TlHBr2 in I4/mcm, (1 0 0) slab, slab thickness = 3.7 Å
functional: HSE06 hybrid DFT
E_vac − E_CBM: 2.97 eV

FeSb2O6 in P4_2/mnm, (1 0 0) slab, slab thickness = 7.0 Å
functional: r2SCAN meta-GGA
average nearest-neighbor distance: 1.959 angstrom
separation of the film's two opposite outermost atomic planes: 6.631 angstrom
shortest interatomic distance d_min: 1.896 angstrom

Ta6RhSb in P-4m2
functional: DFT (PBEsol)
DOS near EF (about ±0.4 eV): 0.755 states/eV per atom

Ba3Au in Cmcm, neutral vacant gold site, 24-atom simulation cell, Au-rich chemical potentials
functional: MS-B86bl
remark: doubtful: it includes the strain energy of another functional's geometry
energy of formation: 1.59 eV

InCdTiCl6 in P312, (11-20) surface, 13.2 Å film
functional: HSEsol
E_vac − E_CBM: 4.06 eV

ordered Mg0.2Cd0.2Zn0.6Te, film with its surfaces parallel to the (010) planes, thickness t ≈ 9 Å (ordered-cell indices), Se substitution at the outermost Te sites
functional: HSE06 hybrid DFT
E_vac − E_CBM: 3.47 eV

CrRh3 in Pm-3m, (1 1 1) slab, slab thickness = 6.5 Å
functional: r²SCAN+rVV10
surface formation energy: 2.55 J/m^2

DyRuAsO in P4/nmm, (1 0 0) slab, slab thickness = 4.0 Å
functional: PBEsol+SOC
computed electronic band gap: 0.00 eV

SrSeO3 in Pnma, (1 0 0) slab, slab thickness = 18.7 Å
functional: DFT (PBEsol)
E_vac − E_CBM: 2.01 eV

TiPdSi in Pnma, (1 1 0) slab, slab thickness = 9.7 Å
functional: PET-OMAD-S (machine-learned potential)
surface formation energy: 2.26 J/m^2

Ca2GeS4 in Fddd
functional: rMS-RPBEl
remark: doubtful: it includes the strain energy of another functional's geometry
ΔHf: -1.33 eV atom⁻¹

Na2Fe2OSe2 in I4/mmm
functional: HSE06 hybrid DFT
maximum local spin moment: 3.569 μB
measured: ordered moment 3 μB (powder, for Fe, 57Fe Mössbauer hyperfine field extrapolated to 0 K)

ordered AlP0.625Sb0.375 in Amm2, neutral phosphorus self-interstitial, supercell of 32 atoms
functional: rSCAN
remark: doubtful
computed largest Eg near the Fermi energy: 0.736 eV

Au5Cu in P-62m
functional: EAM (force field)
V/N: 16.2 Å³ per atom

In2Si2O7 in Fd-3m, substitutional lead impurity at the indium site, 1 in every 8 substituted
functional: HSE06 hybrid DFT
remark: doubtful: it includes the strain energy of another functional's geometry
substitution energy: 3.43 eV

SrPtZn in P4/nmm, (1 0 0) slab, slab thickness = 4.3 Å
functional: r2SCAN meta-GGA
surface formation energy: 0.81 J/m^2

ordered In0.5Ga0.5S0.5Se0.5 in Cm
functional: rev-vdW-DF2
electron effective mass m*: 0.24 m₀

SbSe2 in P-3m1, sheet, 3 layers
functional: rev-vdW-DF2
work function Φ: 5.57 eV

Ti2CuAl3 in P6_3/mmc
functional: DFT (PBEsol)
V/N: 14.9 Å³ per atom

Nb2Mo3 in C2/m, (1 0 0) slab, slab thickness = 6.5 Å
functional: r2SCAN meta-GGA
remark: doubtful
DOS near EF (about ±0.2 eV): 1.019 states/eV per atom

MgTi5Ni6 in C2/m
functional: mBEEF
DOS near EF (about ±0.4 eV): 0.906 states/eV per atom

Ti4SnC2Se in P-6m2, (11-20) surface, 8.0 Å film
functional: HSE06 hybrid DFT
DOS near EF (about ±0.2 eV): 0.334 states/eV per atom

MgYPd5P2 in P4/mmm, neutral oxygen interstitial, supercell of 36 atoms
functional: DFT (PBEsol)
DOS near EF (about ±0.4 eV): 0.292 states/eV per atom

YNiCu in Pmma
functional: DFT (PBEsol)
DOS near EF (about ±0.2 eV): 0.654 states/eV per atom